DFT results

MACE-MPA-0 (machine-learned potential) predicts that Li4OBrCl (Cmcm, No. 63) has a transverse acoustic velocity vT in polycrystalline form of 2.416 km/s and a ΘD (elastic) of 329.5 K. GGA-PBEsol gives an arsenic substitutional on phosphorus (3-fold site) in RhNiP (P31m, No. 157) (1 in 9) a DOS within ~0.4 eV of EF of 0.452 states/eV per atom. SOGGA predicts that a (110) film of TiCo2Si (about 8 Å thick, with Rh for the outermost Co) (remark: doubtful) has a net magnetization of 0.17 μB/atom. PET-MAD-S 1.6 (machine-learned potential) predicts that Zr5BN4 (I4/m, No. 87) has an elastic stiffness c44 of 126.5 GPa, an ω_max(Γ) of the simulation cell of 603.2 cm⁻¹, a Poisson's ratio νH in the Hill approximation of 0.219, a longitudinal sound speed in the polycrystalline material of 7.855 km/s, a transverse acoustic velocity vT in polycrystalline form of 4.711 km/s and a ΘD (elastic) of 666.3 K. GGA-PBEsol predicts that the (11-20) surface of TaWCN (P-6m2) (4.4 Å film) has an E_vac − EF of 4.38 eV. rVV10 predicts that a NbMo(100) slab (P4/nmm, No. 129) (9.0 Å film) has an E_vac − EF of 4.65 eV. GGA-PBEsol predicts that a Sr2FeAuO6(11-20) slab (R-3, No. 148) (5.6 Å film) (remark: not the ground state) has an ionisation energy of 5.04 eV. r2SCAN meta-GGA predicts that a 6R-CaSi2(11-20) slab (3.9 Å film) has a DOS within ~0.2 eV of EF of 0.461 states/eV per atom. HSEsol predicts that a sheet of GeS (P3m1, No. 156) (2 layers) has a theoretical band-gap energy of 1.86 eV. As measured, GeS (Pnma) has a band gap of 1.6 eV (nanostructure, 60 layers, absorption edge). r2SCAN+SOC predicts that a SrAg2GeS4(001) slab (I222, No. 23) (7.6 Å film) has a theoretical band-gap energy of 2.02 eV. Experimentally, bulk SrAg2GeS4 (tetragonal) has a band gap of 1.73 eV. r2SCAN meta-GGA gives Ba2SrSTeSe (Pm, No. 6) a heat of formation of -2.26 eV atom⁻¹. HISS gives a LaCu2GaSn(100) slab (P4/nmm, No. 129) (6.6 Å film) a DOS within ~0.2 eV of EF of 0.601 states/eV per atom. r2SCAN meta-GGA predicts that InPd4Bi2Sb (Imm2, No. 44) has a mass density of 10.48 g/cm3, a ⟨dNN⟩ of 2.752 Å, an a-axis length of 4.165 Å, a unit-cell edge length b of 11.50 Å, a lattice constant c of 7.149 Å and a mean bond length at the Sb site for 6-fold coordination of 2.738 Å. AM05 gives a (001) film of Fe4Al3 (about 10 Å thick ({100} on the underlying cubic axes)) a theoretical band-gap energy of 0.00 eV. r2SCAN meta-GGA gives an ordered Cd0.2Hg0.8Se0.2Te0.8(010) slab (Imm2, No. 44) (6.8 Å film) an EA of 4.36 eV. HSE06 hybrid DFT gives PbMgAsO4Cl (C2/c) a me* of 1.90 mₑ. r2SCAN meta-GGA gives Ba2SnPbRh2Ge4 (Amm2, No. 38) a heat of formation of -0.55 eV atom⁻¹. r2SCAN meta-GGA gives an YV2Al4(101) slab (I4/mmm, No. 139) (4.1 Å film) an E_vac − EF of 4.64 eV. SevenNet-0 (machine-learned potential) gives NdScO4 (Cm, No. 8) an average volume per atom of 12.8 Å^3/atom. rMS-RPBEl gives Ag8Au2Sn2BiSb3 (Fmm2, No. 42) a theoretical band-gap energy of 0.00 eV. HISS+SOC gives a sheet of ordered GaSe0.75S0.25 (C2/m, No. 12) (2 layers) (remark: doubtful) a me* of 0.36 mₑ. r2SCAN meta-GGA gives a neutral vacancy on the antimony sublattice in Ga6PAs3Sb2 (C222, No. 21) (24-atom cell, from the pure elements) a formation energy of 3.04 eV. r2SCAN meta-GGA gives Ta3MoGa2C2 (P3m1, No. 156) a theoretical band-gap energy of 0.00 eV. r2SCAN meta-GGA gives a W3CrB4(100) slab (Imm2, No. 44) (6.1 Å film) an E_vac − EF of 4.53 eV.